formula	space group	case	method	result
SnHgAg₂Te₃S	P1, triclinic	-	r2SCAN+rVV10	calculated density 6.47 g/cm³; formation energy ΔEcp relative to the most competing phases 42 meV/atom; E_coh 2.81 eV per atom
Al₇Zn₅	P3̄m1, trigonal	-	r²SCAN	computed band gap 0.00 eV
Ti₃MgLa₄O₁₂	P1̄, triclinic	pH: 7	a Pourbaix diagram (r2SCAN, with tabulated energies of ions and oxides)	Pourbaix decomposition energy at pH 7 and 1.23 V 0.31 eV per atom; mole fraction of constituent elements other than O and H leached or evolved as gas at 1.23 V, pH 7 62 %; Pilling–Bedworth ratio for the O-containing solids formed at pH 7 and 1.23 V 0.4
YAM (YAM)	-	-	r²SCAN	bulk modulus K 143 GPa